Simulation summary

We ran vdW-DF3-opt2 on NbVMoSi [Ama2] (remark: doubtful: it includes the strain energy of another functional's geometry) and found that its ΔEf is -0.41 eV/atom.
We ran HSE06 on the (100) surface of Fe2AlB2 [P4/mbm] (8.3 Å film) and found that its magnetic moment per atom is 0.76 Bohr magnetons per atom.
When the neutral V_Ba defect in Ba₂Ag₄Bi₃Sb [P4̄m2] (30-atom supercell, referenced to the pure elements) is calculated with r2SCAN+SOC (remark: doubtful: it includes the strain energy of another functional's geometry), the formation energy E_f is 3.80 eV.
We ran MS0 on the C_O defect in zircon scandium vanadate (1/24 substitution) and found that its computed widest DOS gap near the Fermi level EF is 1.633 eV and its computed electronic gap between occupied and empty levels is 1.633 eV. In the lab, undoped ScVO4 (I41/amd) shows an optical gap of 3.49 eV (77 K, lowest band of the luminescence excitation spectrum).
We ran r2SCAN+D3(BJ)-ATM on the (1 1 0) face of BaPtZn₃ [Cmc2₁] (8.1 Å thick layer) and found that its E_surf is 0.87 J/m^2.
We ran PET-OMat-S (machine-learned potential) on MgNi₅ [Cmmm] and found that its compression modulus is 155 GPa.
We ran r²SCAN on the neutral V_Pt defect (site 1 of 5) in Mg₄Pt₅Sn₆ [Cm] (45-atom supercell, referenced to the pure elements) and found that its formation energy E_f is 2.35 eV.
We ran BEEF-vdW on the Te_S defect in zinc-blende ZnS (1/16 substitution) and found that its energy of substitution is 1.24 eV.
We ran BEEF-vdW on the neutral Zn_Al defect in Zn₃Al [I4/mmm] (supercell of 32 atoms) and found that its DOS within ~0.4 eV of EF is 0.300 states/eV per atom.
When the neutral V_Ge defect (site 2 of 3) in ScGe₂ (scandium digermanide) [C2/c] (48-atom supercell, Ge-rich conditions) is calculated with GGA-PBEsol, the formation energy E_f is 1.47 eV.
We ran PET-OMat-S (machine-learned potential) on the (0 0 1) face of Ti₂ZnN [Cmcm] (4.1 Å thick layer) and found that its E_surf is 1.59 J/m^2.
When Na₂AgAuPb₂Se₄ [P1̄] is calculated with HSE06, the computed band gap is 1.49 eV.
When a neutral N vacancy in Sr3ZnN [Pm-3m] (35-atom cell) is calculated with rev-vdW-DF2, the DOS within ~0.4 eV of EF is 0.791 states/eV per atom.
We ran r²SCAN on the (1 1 0) face of TiW₈ [I4/mmm] (13.4 Å thick layer) and found that its work function Φ is 4.89 eV.
When the (0001) surface of Ir2CoAl4 [R-3m] (13.3 Å film) is calculated with r2SCAN+rVV10, the computed band gap is 0.00 eV.
When Cd₂Hg₂ZnS₅ [I4̄m2] is calculated with HSE06, the ΔEf is -0.60 eV/atom.